First-principles data

1. rock-salt BaS (Fm-3m): GW (G₀W₀@PBE) computed band-gap energy 3.59 eV; vs experimental value: band gap 3.78 eV (rock salt, indirect)
2. Ni2B (I4/mcm): DFT-PBE lattice parameter along the a axis 4.976 Å, unit-cell parameter c 4.266 Å, mass per unit volume 8.062 g/cc, mean nearest-neighbour (NN) spacing 2.133 Å, d_min(Ni–first shell) 2.134 Å, largest Ni–ligand distance in the first coordination shell 2.720 Å; vs experimental value: a = 4.99 Å, density 7.9 g/cm³ (298 K)
3. WN (tungsten mononitride) (P6₃/mmc): AM05 DOS near E_F (about ±0.2 eV) 0.409 states/eV per atom, mean carrier speed at the Fermi energy 7.906 10⁵ m/s
4. hexagonal diamond silicon, (101̄0)-plane biaxial strain: -0.5%: DFT (LDA) strain-induced change in total energy 0.697 meV/atom, average in-plane stress (σ_xx + σ_yy)/2 (tensile > 0) -1.145 GPa
5. ZrEuSe₃ (Pnma): PBE+U computed E_g sampled on the k-grid (possibly larger than the full-zone gap, set to 0 when less than 0.1 eV) 0.00 eV
6. CsCl-type cobalt aluminide, P = 6 GPa: EAM (force field) volume 10.6 Å^3/atom
7. In₆P₂NAs₃ (P31m): GFN1-xTB (tight binding) (remark: without LO-TO splitting) highest-frequency Γ mode without LO–TO splitting 396 1/cm
8. Co (Im-3m): WC DOS near E_F (about ±0.2 eV) 1.470 states/eV per atom, mean carrier speed at the Fermi energy 3.243 10⁵ m/s, spin polarization near E_F -80.19 %, largest single-site spin moment (m_max) 1.803 Bohr magnetons, total energy relative to the hexagonal close-packed (A3) phase 108.6 meV/atom; vs experimental value: Co (Im-3m): ordered moment 1.7 μB (film, for Co)
9. L12-ordered CuAu₃, uniaxial [001] strain of +1%: PET-OMAD-S (machine-learned potential) volume 15.7 Å^3/atom; vs experimental value: unstrained CuAu3 (Pm-3m): volume 15.58 Å³/atom (diffraction)
10. GaIn₃P₂As₂ (Cm), (010)-plane biaxial strain: -1.6%: DFT-PBE lattice parameter along the a axis 13.74 Å, unit-cell parameter b 4.251 Å, unit-cell parameter c 7.205 Å, mass per unit volume 5.016 g/cc, mean nearest-neighbour (NN) spacing 2.501 Å, d_min(As–first shell) 2.489 Å
11. Cs₂BrI (P4/mmm): DFT-PBEsol volume 51.7 Å^3/atom
12. Al4N3As (Amm2): DFT-PBE volume 13.3 Å^3/atom
13. ZnCdO₂ (Cm), (001)-plane biaxial strain: -0.75%: DFT-PBE (remark: doubtful: the gap is so narrow that the bands may be crossed or inverted) computed band-gap energy 0.07 eV
14. Ti₂CaBaO₆ (P4mm), +3% biaxial (001) strain at constant perpendicular cell length: HSEsol computed direct gap E_g,dir 3.730 eV
15. Ni₁₂PtFeMn₂ (Pmmm), (010)-plane biaxial strain: -1%: MACE-MPA-0 (machine-learned potential) strain-induced change in total energy 1.925 meV/atom, average in-plane stress (σ_xx + σ_yy)/2 (tensile > 0) -2.733 GPa
16. Sc₃HfN₄ (Pm3̄m): DFT-PBEsol lowest zone-center optical phonon frequency (negative if imaginary) 200.3 1/cm
17. IrNb (Pmma), fixed WIr cell: DFT (r2SCAN) computed band-gap energy 0.00 eV; vs experimental value: unstrained IrNb (phase not stated): band gap 0 eV (a metal, no gap)
18. B₃N₂P (Imm2), uniaxial [100] strain of +0.8%: DFT (LDA) (remark: doubtful) hole conductivity effective mass (directional harmonic mean) 0.340 m_e
19. AlSb (F-43m), +3% biaxial strain in the (001) plane, other dimensions held: GW (G₀W₀@LDA) computed direct gap E_g,dir 1.571 eV; vs experimental value: unstrained AlSb (F-43m): smallest direct gap 2.3 eV (300 K)
20. Sn₃Zn₂HgP₆ (P4̄m2), +3% biaxial (001) strain at constant perpendicular cell length: PET-OMat-S (machine-learned potential) strain-induced change in total energy 17.28 meV/atom, average in-plane stress (σ_xx + σ_yy)/2 (tensile > 0) 3.573 GPa
21. CoNi3 (R-3m): EAM (force field) Voigt–Reuss–Hill shear modulus 31.97 GPa, Hill Young's modulus E_H 90.62 GPa, elastic stiffness constant C11 262.6 GPa, elastic stiffness constant C12 162.0 GPa, elastic stiffness constant C13 104.1 GPa, elastic stiffness constant C33 385.6 GPa
22. InSc₂N₃ (P3̄m1): DFT (r2SCAN) Voigt–Reuss–Hill shear modulus 130.6 GPa, Hill Young's modulus E_H 323.1 GPa, elastic stiffness constant C11 412.1 GPa, elastic stiffness constant C12 112.5 GPa, elastic stiffness constant C13 97.45 GPa
23. InAu₄Ag (P6̄m2): DFT-PBEsol volume 17.8 Å^3/atom
24. Mn₂Zr Laves phase: DFT-PBEsol volume 13.8 Å^3/atom